First-principles data

rhombohedral Ba2 Cu1 Pt1 Zn6 (space group #166), Ga incorporated on the Zn sublattice, 1-in-18 replacement / HISS / electronic DOS in a window of about ±0.4 eV centered on the Fermi energy 0.426 states/eV per atom
cubic As4 Ga1 In3 (space group #221) / rSCAN / electronic DOS in a window of about ±0.4 eV centered on the Fermi energy 0.474 states/eV per atom
monoclinic Pd1 Se2 (space group #14), Ag incorporated on the Pd sublattice, 1-in-12 replacement / HSE06 (remark: doubtful: it includes the strain energy of another functional's geometry) / energy of substitution 3.38 eV
monoclinic O2 Si1 (space group #12), Br incorporated on the O sublattice (site 4 of 8), 1-in-24 replacement / PBEsol / energy of substitution 5.73 eV
LiZrRhSn (space group F-43m) / PET-OMAD-S (machine-learned potential) / GH 59.70 GPa / Young's modulus (Voigt–Reuss–Hill average) 154.7 GPa / elastic stiffness constant C11 176.4 GPa / elastic stiffness constant C12 101.3 GPa / elastic stiffness constant C44 81.46 GPa / Poisson's ratio from the Hill-averaged bulk and shear moduli 0.296
orthorhombic As1 Cu4 La2 P2 (space group #20) / HSE06 / calculated band gap 0.00 eV
Cs3H2F (space group Immm) / PBEsol (remark: doubtful) / electron effective mass 0.77 m_e
AgAlTe2 (space group I-42d), V substituting for Al, 1 in 8 / PBEsol+DMFT / largest paramagnetic-state d-shell local moment at long times 2.281 Bohr magnetons / max. instantaneous d moment 2.582 Bohr magnetons
tetragonal Al3 Ni1 Pt2 (space group #123) / r2SCAN / calculated band gap 0.00 eV
(100)-oriented orthorhombic Ge2 Ni1 Ru1 Ti2 surface (space group #31), 7.6-Å-thick slab / PBEsol / surface energy 2.27 J/m2
(110)-oriented tetragonal Pt2 Sc1 Zn1 surface (space group #123), 4.7-Å-thick slab / HSE06 (remark: doubtful: it includes the strain energy of another functional's geometry) / surface energy 1.21 J/m2
tetragonal Mo5 Nb4 W1 (space group #123) / r2SCAN+SOC / electronic DOS in a window of about ±0.4 eV centered on the Fermi energy 0.578 states/eV per atom
cubic CaSiO₃ perovskite (space group #221), Co incorporated on the Ca sublattice, 25% Co-doped / HSE06 (remark: doubtful: the cell's symmetry or starting geometry may have kept it from a lower structure) / unit-cell parameter a 3.550 Å / ⟨d⟩ from the doped site to its 12 NNs 2.498 Å / volume change per atom -1.467 %
triclinic Ga8 S5 Se3 (space group #1), As incorporated on the Se sublattice (site 1 of 3), 1-in-6 replacement / HSE06+D3(BJ) (remark: doubtful) / energy of substitution 2.24 eV
Fe3Ge (space group Pm-3m) / LDA / electronic DOS in a window of about ±0.4 eV centered on the Fermi energy 1.030 states/eV per atom / spin polarization around the Fermi energy -55.78 % / largest local magnetic moment (spin contribution) 2.045 Bohr magnetons [observed: ordered moment = 2.2 μB (for Fe, by magnetisation measurements)]
Rb4HCl2Br (space group P2/m), neutral Rb vacancy (next to 2 Br, 3 Cl and 1 H), 32-atom cell / r2SCAN / calculated width of the largest electronic gap close to EF 4.170 eV / calculated ε(lowest unoccupied) − ε(highest occupied) 0.000 eV
tetragonal Ni1 Pt1 W1 (space group #107) / MACE-MPA-0 (machine-learned potential) / formation energy -0.15 eV/atom
Rb2InGaAs2O (space group Cm) / r2SCAN / Debye temperature from elastic constants 230.9 K
rhombohedral As8 Pd3 Rh1 (space group #148) / SevenNet-0 (machine-learned potential) / elastic stiffness constant C44 19.69 GPa / Poisson's ratio from the Hill-averaged bulk and shear moduli 0.429 / longitudinal wave velocity of the polycrystalline aggregate 4.382 km/s / transverse acoustic velocity vT in polycrystalline form 1.549 km/s / Debye temperature from elastic constants 197.7 K
tetragonal Cd1 Hg1 Se2 (space group #122), As incorporated on the Se sublattice, 1-in-16 replacement / r2SCAN+SOC (remark: doubtful: it includes the strain energy of another functional's geometry) / energy of substitution 1.60 eV
triclinic Ni2 Pt1 Ru1 Si8 (space group #2), Li incorporated on the Ni sublattice, 1-in-6 replacement / PBEsol / electronic DOS in a window of about ±0.4 eV centered on the Fermi energy 0.284 states/eV per atom
orthorhombic Co5 Cu3 (space group #42), neutral Co-site vacancy (next to 7 Co and 5 Cu), supercell size: 32 atoms, chemical potential limit: Co-rich / PBEsol / formation energy E_f 1.61 eV
Ba2PbBr3I3 (space group P-62m) / PBEsol / electron effective mass 0.67 m_e
orthorhombic Al1 Ga1 S3 (space group #62) / vdW-DF2 / mh* (harmonic average over directions) 2.677 m_e